Computed values

LaAlGe$_{2}$ (No. 164) / DFT-PBEsol / formation energy -0.59 eV/atom
Fe$_{6}$Al$_{3}$VSi$_{2}$ (No. 65), +1.6% [001] uniaxial strain / DFT (r2SCAN) (remark: without LO-TO splitting) / highest zone-center phonon 399 cm-1
YPdP (No. 194), +2% equibiaxial strain in (0001) / r2SCAN+rVV10 / energy relative to the unstrained cell 11.18 meV/atom / mean in-plane stress, positive in tension 4.964 GPa
InGa$_{3}$P$_{3}$As (No. 160) / hybrid DFT (HSE06) / calculated smallest direct gap 1.118 eV
TaTi$_{2}$Mo$_{5}$ (No. 139) / HISS / calculated band gap 0.00 eV
Zn$_{5}$Si (No. 189) / PET-OMat-S (machine-learned potential) / volume 15.6 Å³/atom
WPt$_{3}$Zn$_{2}$ (No. 123) / HSEsol / elastic constant C33 317.6 GPa / elastic constant C44 102.0 GPa / Poisson's ratio (Hill average) 0.305 / longitudinal speed of sound in a polycrystal 4.593 km/s / transverse speed of sound in a polycrystal 2.432 km/s / elastic Debye temperature 333.8 K
TiS$_{2}$ (titanium disulfide) (No. 29) / SCAN (remark: doubtful: it includes the strain energy of another functional's geometry) / formation energy -1.35 eV/atom [measured: TiS2 (P-3m1): formation enthalpy = -407 kJ/mol (powder, thermochemical tables of Kubaschewski et al.)]
VCr$_{2}$ (No. 139) / DFT (LDA) (remark: without LO-TO splitting) / highest zone-center phonon 367 cm-1
Mg2ZnO3 (Cc), -1.2% biaxial strain in the (001) plane / DFT (r2SCAN) / longest distance from Zn to its first shell of neighbours 1.981 Å / strain normal to the (001) plane 0.801 %
HfPtAg (No. 107) / HISS / volume 17.7 Å³/atom
monoclinic nickel diphosphide / DFT-PBEsol / elastic Debye temperature 533.2 K